DFT results

According to PBEsol energies in the five-frequency model, a dilute solid solution of antimony in copper held at 350 °C and +0.4 GPa (remark: positive pressure is hydrostatic tension) has a Q (impurity diffusion) of 1.71 eV.

According to a Pourbaix diagram (r2SCAN, with tabulated energies of ions and oxides), AlMoReO8 [P-1] (pH: 7) has an energy above the Pourbaix hull at pH = 7 and E = 1.23 V of 0.13 eV/atom, a dissolved plus gaseous atom fraction on an O- and H-free basis (pH = 7, E = 1.23 V) of 67 % and a Pilling–Bedworth ratio for the O-containing solids formed at pH 7 and 1.23 V of 0.3.